1. ZrNi2Si2 [I4/mmm, tetragonal], -0.75% isotropic strain within the (110) plane: PET-OMat-S (machine-learned potential) volume 13.7 Å³ per atom [experimental value: unstrained ZrNi2Si2 (I4/mmm): volume = 13.61 Å³/atom (diffraction)]